CsRb3H4Se4 [P1, no. 1], -1% [100] uniaxial strain / DD-RSH-CAM / calculated electronic band gap 5.21 eV
HfNb [Cmmm, no. 65] / MS-B86bl / calculated electronic band gap 0.00 eV [expt.: HfNb (phase not stated): band gap 0 eV (a metal, no gap)]
Al3GaSe2S2 [Pm] / SCAN+rVV10 / calculated electronic band gap 1.52 eV
LaZn4In [Cmmm, no. 65] / SOGGA / calculated electronic band gap 0.00 eV
K2NaH2F [Cm, no. 8], -2.4% (001) biaxial strain / GW (G0W0@r2SCAN) / calculated electronic band gap 6.34 eV
LiZn2GaPb [I-4m2, no. 119], constrained to the LiZn2GaAl lattice / HISS / calculated electronic band gap 0.00 eV
CsAuHgTe2 [Cmme, no. 67] / r2SCANh / calculated electronic band gap 1.48 eV
LiAu2Sn [Fm-3m] / HSE06 / calculated electronic band gap 0.00 eV
CuAlSn2O6 [R3, no. 146], P = 8 GPa / HSEsol (remark: doubtful) / calculated electronic band gap 1.32 eV
SnBrI [C2/m, no. 12] / r2SCAN+rVV10+SOC / calculated electronic band gap 2.02 eV
CsZn2BO3Cl2 [R32, no. 155], -1% (0001) biaxial strain / evGW@r2SCAN / calculated electronic band gap 7.48 eV
Ir2AgAuSn8 [I4/mmm] / HSE06 / calculated electronic band gap 0.00 eV
AuB [P4/nmm, no. 129] / AM05 / calculated electronic band gap 0.00 eV
Cd3Zn2STe4 [R3m] / r2SCAN50+SOC / calculated electronic band gap 3.16 eV
MgLuPt2Al2 [P-3m1] / HSE12s+SOC / calculated electronic band gap 0.00 eV
YCu5As [P4/mmm, no. 123] / HISS / calculated electronic band gap 0.00 eV
PbPtS3Te [P3m1, no. 156] / HISS / calculated electronic band gap 0.00 eV
CsCd4P2As [P4/mmm], on the lattice of CsMg4P2As / r2SCANh / calculated electronic band gap 1.22 eV
chalcopyrite MgSiAs2 / r²SCAN / calculated electronic band gap 1.52 eV [expt.: optical gap 1.83 eV (at an unstated temperature)]
AgCuHgSiSe4 [I-4, no. 82] / SCAN+rVV10 (remark: doubtful: the gap is so narrow that the bands may be crossed or inverted) / calculated electronic band gap 0.10 eV
Cs2RbTlCl4 [I4/mmm, no. 139] / HSE06 / calculated electronic band gap 4.97 eV
Al3GaN4 [P6_3mc, no. 186] / LDA / calculated electronic band gap 3.65 eV [expt.: Al3GaN4 (alloy, P63mc): band gap 5.2 eV (film, doped, 295 K, photoluminescence)]
cyclohexaselenium (Se), P = 2 GPa / DD-PBE0 / calculated electronic band gap 1.64 eV [expt.: Se (rhombohedral (Se6 rings), R-3) at ambient pressure: band gap 1.9 eV]
LaCuGa2 [R-3m, no. 166], constrained to the LaAuGa2 lattice / r2SCAN+SOC / calculated electronic band gap 0.00 eV
KRb3Pt2H4 [P-4m2, no. 115], -2.4% [100] uniaxial strain / HSE06 / calculated electronic band gap 2.83 eV
Ta4CoSi [I422, no. 97] / HSE06 / calculated electronic band gap 0.00 eV
GaAl3N2P2 [P3m1, no. 156] / r²SCAN / calculated electronic band gap 0.00 eV
CdGaSbTe [R3m, no. 160], (0001) biaxial strain, ε∥ = +2.25%, ε⊥ = 0 / GGA-PBEsol / calculated electronic band gap 0.00 eV
BaSrPd2Ge6 [Amm2, no. 38] / HSE06 / calculated electronic band gap 0.00 eV
Hf2S [P6_3/mmc, no. 194], +1.2% [11-20] uniaxial strain / LDA / calculated electronic band gap 0.00 eV
Ca2MgSe3 [P-3m1, no. 164] / GW (G0W0@LDA) / calculated electronic band gap 3.54 eV
Cu4Si [I-42m, no. 121] / r²SCAN / calculated electronic band gap 0.00 eV